Simulation summary

When cubic TaMn₄Rh (F4̄3m, #216) is calculated with PET-OMat-S (machine-learned potential), the volume is 13 Å³/atom.

We ran DFT (PBEsol) on tetragonal CaPt₃P (I4mm, #107) and found that its volume is 17 Å³/atom.

We ran PET-MAD-S 1.6 (machine-learned potential) on monoclinic KNaMg₂Si₄O₁₀F₂ (C2/m, #12) (-3% [100] uniaxial strain) and found that its volume is 12 Å³/atom. As measured, unstrained KNaMg2Si4O10F2 (C2/m) has a volume of 12.02 Å³/atom (diffraction).

We ran DFT-LDA on rhombohedral Ga₃AlP₃Sb (R3m, #160) and found that its volume is 22 Å³/atom.

We ran DFT (PBEsol) on V2CrMo2 (I4mm) and found that its volume is 13 Å³/atom.

We ran Stillinger-Weber (force field) on trigonal Zn₃SSe₂ (P3m1, #156) and found that its volume is 22 Å³/atom.

When orthorhombic PdPtSn₂ (Pmn2₁, #31) is calculated with r2SCAN meta-GGA, the volume is 20 Å³/atom.

We ran DFT (PBEsol) on CsBrF6 (R-3m) (+1.5% biaxial strain in the (11-20) plane) and found that its volume is 20 Å³/atom. Measurements on unstrained CsBrF6 (R-3) find a volume of 17.48 Å³/atom (diffraction).

We ran PET-OMAD-S (machine-learned potential) on cubic TiPtSi (F4̄3m, #216) (pressurized to 2 GPa) and found that its volume is 16 Å³/atom.

When cubic CsPN₂ (Fd3̄m, #227) is calculated with N12-SX, the volume is 14 Å³/atom.

We ran DFT (PBEsol) on LaY3P4 (Pm-3m) and found that its volume is 23 Å³/atom.

We ran SCAN+rVV10 on trigonal TeAsI (P3m1, #156) and found that its volume is 32 Å³/atom.

When orthorhombic CdPb₂S₃ (Immm, #71) (-1.6% isotropic strain within the (001) plane) is calculated with WC, the volume is 24 Å³/atom.

When monoclinic MgAg₂SiSSe₃ (Cm, #8) is calculated with HSE06 hybrid DFT, the volume is 24 Å³/atom.

When trigonal Pb₂HgZnS₄ (P3m1, #156) is calculated with DFT-LDA, the volume is 26 Å³/atom.

When cubic NiZnAs (F4̄3m, #216) is calculated with DFT (PBEsol), the volume is 15 Å³/atom.